Computed values

According to r2SCAN+rVV10, h-boron nitride (P6_3/mmc) (+0.5% uniaxial strain along [11-20]) has a cell length c of 6.462 Å, a ρ_calc of 2.343 g/cm^3, an average nearest-neighbor distance of 1.445 Å, a minimum first-shell distance around N of 1.445 Å, a distance from nitrogen to the furthest atom in its first coordination sphere of 1.449 Å and an average strain perpendicular to the loading direction of -0.049 %. Experimentally, unstrained BN (h-BN, P63/mmc) has a density of 2.27 g/cm³. Experimentally, unstrained BN (hexagonal (h-BN), P63/mmc) has a = 2.504, c = 6.666 Å.

At the r2SCAN level, D022 TaAl3 (I4/mmm) (-1.5% biaxial strain in the (100) plane) shows a cell length c of 8.377 Å, a ρ_calc of 7.102 g/cm^3, an average nearest-neighbor distance of 2.704 Å, a minimum first-shell distance around Al of 2.704 Å, a distance from aluminum to the furthest atom in its first coordination sphere of 2.852 Å and a lattice strain perpendicular to the (100) planes of 0.883 %. As measured, unstrained TaAl3 (D022, I4/mmm) has a = 3.842, c = 8.553 Å. As measured, unstrained TaAl3 (I4/mmm) has a density of 6.92 g/cm³ (X-ray density).

At the r2SCAN level, GaInCu2Te4 (I-4) (+2.25% biaxial strain in the (110) plane) shows a cell length c of 12.54 Å, a ρ_calc of 5.748 g/cm^3, an average nearest-neighbor distance of 2.637 Å, a minimum first-shell distance around Cu of 2.597 Å, a distance from copper to the furthest atom in its first coordination sphere of 2.633 Å and a lattice strain perpendicular to the (110) planes of -1.464 %.

According to PBEsol, RhBiF6 (R-3) has a cell length c of 14.81 Å, a ρ_calc of 5.971 g/cm^3 and an average nearest-neighbor distance of 2.010 Å.

According to r2SCAN, rutile tungsten dioxide (-1% biaxial strain in the (100) plane) has a cell length c of 2.646 Å, a ρ_calc of 10.98 g/cm^3, an average nearest-neighbor distance of 1.962 Å, a minimum first-shell distance around W of 1.962 Å, a distance from tungsten to the furthest atom in its first coordination sphere of 2.039 Å and a lattice strain perpendicular to the (100) planes of 1.086 %. When unstrained WO2 (monoclinic, P21/c) is measured, the density is 10.82 g/cm³ (X-ray density).

At the r2SCAN level, CrTa3 (P4/mmm) (-2% biaxial strain in the (100) plane) shows a cell length c of 6.467 Å, a ρ_calc of 15.29 g/cm^3, an average nearest-neighbor distance of 2.723 Å, a minimum first-shell distance around Cr of 2.684 Å, a distance from chromium to the furthest atom in its first coordination sphere of 2.684 Å and a lattice strain perpendicular to the (100) planes of 2.468 %.

At the r2SCAN level, NaPS (P2_1/m) (remark: doubtful) shows a cell length c of 6.498 Å.

At the r2SCAN+D3(BJ) level, gallium(II) sulfide (R-3m) (-1% uniaxial strain along [11-20]) shows a cell length c of 23.21 Å, a ρ_calc of 3.953 g/cm^3, an average nearest-neighbor distance of 2.322 Å, a minimum first-shell distance around S of 2.322 Å, a distance from sulfur to the furthest atom in its first coordination sphere of 2.330 Å and an average strain perpendicular to the loading direction of 0.205 %. Experimentally, unstrained GaS (3-layer polytype, R-3m) has a = 3.605, c = 23.45 Å (powder X-ray diffraction). Experimentally, unstrained GaS (P63/mmc) has a density of 3.86 g/cm³ (298 K).

At the r2SCAN level, AlCo2FeC (P4/mmm) (-2% biaxial strain in the (100) plane) shows a cell length c of 3.650 Å, a ρ_calc of 6.908 g/cm^3, an average nearest-neighbor distance of 1.997 Å, a minimum first-shell distance around Co of 1.842 Å, a distance from cobalt to the furthest atom in its first coordination sphere of 1.901 Å and a lattice strain perpendicular to the (100) planes of 1.137 %.

According to r2SCAN, BaSb2Al2O7 (R32) (+2.4% uniaxial strain along [11-20]) has a cell length c of 23.89 Å, a ρ_calc of 4.351 g/cm^3, an average nearest-neighbor distance of 1.873 Å, a minimum first-shell distance around Al of 1.715 Å, a distance from aluminum to the furthest atom in its first coordination sphere of 1.775 Å and an average strain perpendicular to the loading direction of -0.715 %.

At the r2SCAN level, rhombohedral perovskite CuLaO3 (-0.5% biaxial strain in the (10-10) plane) shows a cell length c of 13.11 Å, a ρ_calc of 7.297 g/cm^3, an average nearest-neighbor distance of 2.048 Å, a minimum first-shell distance around Cu of 1.938 Å, a distance from copper to the furthest atom in its first coordination sphere of 1.948 Å and a lattice strain perpendicular to the (10-10) planes of 0.538 %. Experimentally, unstrained CuLaO3 (R-3c) has a = 5.499, c = 13.217 Å (diffraction).

According to HSE06, rubidium cadmium chloride (P6_3/mmc) (+1.5% biaxial strain in the (10-10) plane) has a cell length c of 6.660 Å, a ρ_calc of 3.272 g/cm^3, an average nearest-neighbor distance of 2.840 Å, a minimum first-shell distance around Cl of 2.638 Å, a distance from chlorine to the furthest atom in its first coordination sphere of 2.648 Å and a lattice strain perpendicular to the (10-10) planes of -0.905 %.

At the r2SCAN level, MgB2GeO6 (R-3) (+3% biaxial strain in the (11-20) plane) shows a cell length c of 14.84 Å, a ρ_calc of 3.910 g/cm^3, an average nearest-neighbor distance of 1.505 Å, a minimum first-shell distance around B of 1.376 Å, a distance from boron to the furthest atom in its first coordination sphere of 1.386 Å and a lattice strain perpendicular to the (11-20) planes of -1.233 %.

At the r2SCAN level, MoInO4F (C2/m) (+3% uniaxial strain along [001]) (remark: doubtful: two programs disagree under PBEsol) shows a cell length c of 8.592 Å.

According to r2SCAN, HP-bismuth oxide (+1.6% biaxial strain in the (10-10) plane) has a cell length c of 6.184 Å, a ρ_calc of 9.398 g/cm^3, an average nearest-neighbor distance of 2.119 Å, a minimum first-shell distance around Bi of 2.109 Å, a distance from bismuth to the furthest atom in its first coordination sphere of 2.454 Å and a lattice strain perpendicular to the (10-10) planes of -0.596 %. When unstrained Bi2O3 (phase not stated) is measured, the density is 9.044 g/cm³ (from fused basic nitrate).

At the r2SCAN+D3(BJ) level, SiP (R-3m) (+1% biaxial strain in the (0001) plane) (remark: doubtful: two programs disagree under rev-vdW-DF2) shows a cell length c of 22.50 Å and a lattice strain perpendicular to the (0001) planes of -0.509 %.